Computed values

SrSnP2O8 (C2/m)
functional: r2SCAN+D3(BJ)-ATM
remark: without LO-TO splitting
top zone-centre optical mode: 1206 cm-1

H1 La1 O3 Se1 (P21/m)
functional: DFT (PBEsol)
remark: without LO-TO splitting
top zone-centre optical mode: 1114 cm-1

ordered Ga0.25Sc0.25In0.5N (Cm), +2% (100) biaxial strain
functional: HSE06 hybrid DFT
remark: without LO-TO splitting
top zone-centre optical mode: 611 cm-1

tetragonal zircon BiVO4 (I41/amd), +1.5% biaxial strain in the (001) plane
functional: r2SCAN meta-GGA
remark: without LO-TO splitting
top zone-centre optical mode: 865 cm-1
expt.: unstrained BiVO4 (I41/amd): highest zone-centre phonon = 858 cm⁻¹ (Raman)

TiSi2-type RuAl2, +1.5% axial strain along [010] at fixed cross-section
functional: DFT (PBEsol)
remark: without LO-TO splitting
top zone-centre optical mode: 467 cm-1

ε-Fe2N-type divanadium carbide
functional: HSE06 hybrid DFT
remark: without LO-TO splitting
top zone-centre optical mode: 724 cm-1

ordered Ga0.4Al0.6As (I-4m2)
functional: DFT (PBEsol)
remark: without LO-TO splitting
top zone-centre optical mode: 385 cm-1

Cd2 H2 O3 (P-3m1)
functional: BEEF-vdW
remark: without LO-TO splitting
top zone-centre optical mode: 3787 cm-1

Al4 Ge1 O8 (C2/m)
functional: DFT (PBEsol)
remark: without LO-TO splitting
top zone-centre optical mode: 877 cm-1

As2 Ge1 S2 Te2 (R3m)
functional: vdW-DF3-opt1
remark: without LO-TO splitting
top zone-centre optical mode: 264 cm-1

B2 C1 Cu2 La1 (I4/mmm)
functional: DFT (PBEsol)
remark: without LO-TO splitting
top zone-centre optical mode: 1332 cm-1

F5 In1 Sn1 (Immm), +1.5% (001) biaxial strain
functional: DFT (PBEsol)
remark: without LO-TO splitting
top zone-centre optical mode: 554 cm-1

Al1 Y2 Zn1 (P4/mmm)
functional: PET-OMAD-S (machine-learned potential)
remark: without LO-TO splitting
top zone-centre optical mode: 236 cm-1

aluminium chloride (R-3), external pressure of 4.5 GPa
functional: rVV10
remark: without LO-TO splitting
top zone-centre optical mode: 439 cm-1

SrMgAg5 (I-4m2)
functional: PET-OMAD-S (machine-learned potential)
remark: without LO-TO splitting
top zone-centre optical mode: 276 cm-1

Be1 Cd3 S4 (I-42m)
functional: PET-OMAD-S (machine-learned potential)
remark: without LO-TO splitting
top zone-centre optical mode: 501 cm-1

Mg1 O6 Zn5 (P-3m1)
functional: r2SCAN+D3(BJ)-ATM
remark: without LO-TO splitting
top zone-centre optical mode: 623 cm-1

Al1 Ni2 Rh1 (P4/mmm), in the Pt2RhAl lattice
functional: HISS
remark: without LO-TO splitting
top zone-centre optical mode: 227 cm-1

seleninyl fluoride (P21/m), external pressure of 4 GPa
functional: r2SCAN+D3(BJ)
remark: without LO-TO splitting
top zone-centre optical mode: 1031 cm-1

SrPb5Se6 (C2/m)
functional: DFT (PBEsol)
remark: without LO-TO splitting
top zone-centre optical mode: 146 cm-1

Ba4 Pt1 (Pm-3m)
functional: HSE06 hybrid DFT
remark: without LO-TO splitting
top zone-centre optical mode: 88 cm-1

Co2 Ni2 Ru1 (R-3m), +0.8% (0001) biaxial strain
functional: DFT (PBEsol)
remark: without LO-TO splitting
top zone-centre optical mode: 294 cm-1

Mo1 Nb2 Zn1 (P4/mmm)
functional: DFT (PBEsol)
remark: without LO-TO splitting
top zone-centre optical mode: 255 cm-1

Sr2CN2F2 (P-3m1), -0.5% uniaxial strain along [1-100]
functional: optB88-vdW
remark: without LO-TO splitting
top zone-centre optical mode: 2072 cm-1